orthorhombic ordered WSi₀.₂₅Ge₁.₇₅ (Imm2) by BLYP -> density of states N(E) averaged over approximately E_F ± 0.4 eV 0.255 states/eV per atom
cubic TiPtSi (F-43m) by r²SCAN -> lattice constant a 5.870 angstrom, density 8.900 g/cm^3, average nearest-neighbor distance ⟨d_NN⟩ 2.542 angstrom, shortest Ti–neighbor distance in the first coordination shell 2.542 angstrom, largest Ti–ligand distance in the first coordination shell 2.542 angstrom
wurtzite zinc oxide, +0.5% uniaxial strain along [1-100] by optB88-vdW -> mean atomic volume 12.1 Å3/atom [expt.: unstrained ZnO (P63mc): volume = 11.80 Å³/atom (diffraction)]
orthorhombic silica (SiO₂) (Ibam), -3.6% biaxial strain in the (010) plane by HSE06+BSE -> binding energy E_b of the lowest-energy direct exciton 1.049 eV, index of refraction at 589 nm (excitons included) 1.616 [expt.: unstrained SiO2 (quartz, P3121): refractive index = 1.553 (at 589.3 nm, 293 K); unstrained SiO2 (α-quartz, P3121): exciton binding energy = 0.6 eV (single crystal, approximate, absorption edge minus first exciton peak)]
rhombohedral CdZn₄S₃Se₂ (R3m) by r²SCAN -> hole effective mass (harmonic mean over directions) 0.480 m₀
HfSnO4 (P21/m) by LDA -> heat of formation -2.89 eV/atom
rhombohedral Sr₃CaN₂F₂ (R-3m) by r2SCAN+D3(BJ) -> relative permittivity ε_r (electronic contribution, averaged over directions) 4.206, isotropically averaged refractive index n(λ → ∞) 2.051
orthorhombic BaMgSe₂ (Cmcm) by PET-OMat-S (machine-learned potential) -> lowest Γ-point phonon frequency excluding acoustic modes (imaginary reported as negative) -37.61 cm^-1
rhombohedral La₂PbSnO₆ (R-3) by PBEsol -> heat of formation -2.42 eV/atom
monoclinic ScGaSb₂S₆ (Pm) by LDA (remark: doubtful) -> electron effective mass 0.48 m₀
monoclinic Sr₂CaAu₃Si₆ (C2/m) by PBEsol -> calculated bandgap energy 0.00 eV
hexagonal Sc₃Pd₂Zn₃ (P-62m) by PET-OMAD-S (machine-learned potential) -> lowest Γ-point phonon frequency excluding acoustic modes (imaginary reported as negative) 82.90 cm^-1
rhombohedral zirconium ditelluride (ZrTe₂) (R-3m) by optB88-vdW -> mean atomic volume 32.7 Å3/atom
tetragonal Cd₄ZnSeTe₄ (I-4m2) by vdW-DF -> heat of formation -0.46 eV/atom
monoclinic ordered HfS₁.₅Se₀.₅ (C2/m) by r2SCAN+D3(BJ) -> hole effective mass (harmonic mean over directions) 0.347 m₀
monoclinic Ga₃Al₂N₄P (Cm), +1% biaxial strain in the (010) plane by HSE06 -> mean atomic volume 12.6 Å3/atom
rhombohedral ZrTi₂Se₆ (R-3), +4.5% biaxial strain in the (0001) plane, other dimensions held by rVV10 (remark: without LO-TO splitting) -> highest-frequency Γ mode without LO–TO splitting 229 cm^-1
rhombohedral YInSe₂ (R3m) by LDA -> hole effective mass (harmonic mean over directions) 0.229 m₀
orthorhombic Sr₂CuZn (Amm2) by r²SCAN -> density 4.222 g/cm^3, average nearest-neighbor distance ⟨d_NN⟩ 2.877 angstrom, lattice constant a 4.389 angstrom, unit-cell edge length b 4.620 angstrom, c-axis lattice parameter 11.80 angstrom, Cu-site bond length averaged over the 2 nearest neighbours 2.508 angstrom
triclinic K₄PdP₂S₈ (P-1) by PBEsol -> mean atomic volume 25.7 Å3/atom
Y3AlN4 (R3m) by LAK (remark: doubtful: it includes the strain energy of another functional's geometry) -> heat of formation -1.43 eV/atom
tetragonal Ba₂TlNbO₆ (I4/m) by r2SCAN0+SOC -> mean atomic volume 14.6 Å3/atom
tetragonal BaCaW₂S₈ (I-4) by HSE06 -> calculated bandgap energy 1.98 eV
Hg3ZnS2Te2 (Amm2) by r²SCAN -> density 7.116 g/cm^3, average nearest-neighbor distance ⟨d_NN⟩ 2.568 angstrom, lattice constant a 4.303 angstrom, unit-cell edge length b 8.747 angstrom, c-axis lattice parameter 12.23 angstrom, mean bond length at the S site for 4-fold coordination 2.561 angstrom
trigonal LaAuAsH (P3m1) by HSE06 -> lattice constant a 4.358 angstrom, c-axis lattice parameter 4.549 angstrom, density 9.140 g/cm^3, average nearest-neighbor distance ⟨d_NN⟩ 2.172 angstrom, mean bond length at the As site for 3-fold coordination 2.606 angstrom
tetragonal beryllium acetylide (BeC₂) (P4₂/mnm) by LDA -> maximum phonon frequency at Γ (simulation cell) 1976 cm^-1
Sr2CaO3 (P-3m1) by PBEsol -> elastic modulus C13 59.66 GPa, elastic modulus C33 183.0 GPa, elastic modulus C44 68.69 GPa, ν (Hill average) 0.236, v_L (polycrystal) 6.327 km/s, v_t (polycrystal) 3.719 km/s
D022 niobium trialuminide by r²SCAN -> density of states N(E) averaged over approximately E_F ± 0.2 eV 0.147 states/eV per atom, unscreened plasma energy averaged over polarisation directions 1.624 eV, c-axis Drude plasma frequency 1.657 eV, orientation-averaged ρλ product 78.48 10⁻¹⁶ Ω m², (ρλ)_ab 82.44 10⁻¹⁶ Ω m²
InGa2NAs2 (Imm2) by PBEsol -> bulk modulus B_0 84 GPa
tetragonal Mn₈BC₃ (P422) by r²SCAN (remark: doubtful: the cell and its end members may not have kept one structure) -> energy relative to the composition-weighted average of Mn₂B and Mn₂C in their I4/mcm forms 124.8 meV/atom
tetragonal Sr₂GaNbO₆ (I4/m) by EV93 (remark: doubtful) -> electron effective mass 1.55 m₀
cubic Ca₄Co (Pm-3m) by PET-OMat-S (machine-learned potential) -> shear modulus (VRH average) 15.47 GPa, VRH-averaged elastic modulus E 38.55 GPa, elastic modulus C11 50.15 GPa, elastic modulus C12 12.87 GPa, elastic modulus C44 13.65 GPa, ν (Hill average) 0.246